Computed values

ScCuAg2 (space group P4mm) by r2SCAN -> resistivity times mean free path, ρλ (in the basal plane) 15.02 10⁻¹⁶ Ω m², resistivity times mean free path, ρλ (along c) 8.964 10⁻¹⁶ Ω m²
D019 Ni₃In by MACE-MPA-0 (machine-learned potential) -> formation energy -0.07 eV/atom [experimental value: formation enthalpy = -46.93 kJ/mol, or -0.1216 eV/atom (298.15 K, experimental value quoted from Schmid)]
PtSe₂ (space group Pnnm) by SCAN -> density of states within about 0.2 eV of the Fermi level 0.464 states/eV per atom
RbTlO₂ (space group R3̄m) by LAK (remark: doubtful) -> hole mass (harmonic mean over directions) 1.292 m_e
BaSr (space group Cmmm) by HSE06 -> volume 61.3 Å³/atom
Cu2SnS3 (space group Imm2), -2% biaxial strain in the (001) plane by PBEsol -> density of states within about 0.2 eV of the Fermi level 0.061 states/eV per atom, energy relative to the unstrained cell 4.193 meV/atom, mean in-plane stress, positive in tension -1.733 GPa
C₂H₃AgClN (space group P2₁/m) by HSE06+D3(BJ) -> calculated band gap 4.50 eV
TiWRhAl₃ (space group Amm2) by r2SCAN+SOC -> density of states within about 0.2 eV of the Fermi level 0.546 states/eV per atom
LuTeCl (space group P4/nmm), on the lattice of CeTeCl by PBEsol -> mean distance to the nearest neighbour 3.026 Å, mean distance from the Lu site to its 9 nearest neighbours 3.122 Å
GaInSSe (space group R3m) by MACE-MPA-0 (machine-learned potential) (remark: doubtful: it relaxed to a cell whose proportions differ from the given one's by over 8%) -> lowest optical phonon at the zone centre (negative if imaginary) 51.26 cm⁻¹
Ba6ZrO8 (space group Fm-3m) by PBEsol -> mean electronic relative permittivity 4.007, long-wavelength refractive index (mean over directions) 2.002, birefringence (extraordinary less ordinary index) 0.000
NaCdIrH₆ (space group F4̄3m) by HSE06 -> volume 9.4 Å³/atom
BaSO₄ (space group Cmcm) by MN15 -> calculated smallest direct gap 8.889 eV
Na₂CdTiO₄ (space group I4̄) by MS-PBEl -> electron effective mass 0.66 m_e
IrRhZnAl (space group F-43m), -0.8% biaxial strain in the (110) plane by r2SCAN -> volume 13.2 Å³/atom
HfSeTe (space group P3m1), at 3 GPa by optB88-vdW -> lowest optical phonon at the zone centre (negative if imaginary) 95.63 cm⁻¹
PtAgCu₃ (space group R3m), on the lattice of NiAgCu3 by PBEsol -> lowest optical phonon at the zone centre (negative if imaginary) 57.42 cm⁻¹
RbCoSe₂ (space group I4̄m2) by HISS -> volume 25.4 Å³/atom
InAlSb₂ (space group R3m), -0.8% uniaxial strain along [11-20] by r2SCAN (remark: without LO-TO splitting) -> highest zone-center phonon 320 cm-1
α-GeTe (space group R3m), +1% uniaxial strain along [1-100], other dimensions held by PBEsol -> lowest optical phonon at the zone centre (negative if imaginary) 69.30 cm⁻¹
Hf₂In₂N (space group R3̄m), at 12 GPa by PBEsol -> volume 16.8 Å³/atom
GeSi₃ (space group Pmma) by r2SCAN -> longest distance from Si to its first shell of neighbours 2.390 Å
AsSeBr (space group P2₁/m), on the lattice of AsSeCl by r2SCAN+D3(BJ) (remark: without LO-TO splitting) -> highest zone-center phonon 269 cm-1
CaAl₂S₄ (space group R3̄m), +4.5% shear strain between [1-100] and [0001] by r2SCAN+D3(BJ) -> energy relative to the unstrained cell 2.187 meV/atom, shear stress 0.729 GPa